We ran PBEsol on potassium tetrasilicate (P6_3/m, hexagonal) and found that its volume is 12.1 Å³ per atom. In experiments on it, the volume is 12.00 Å³/atom (diffraction).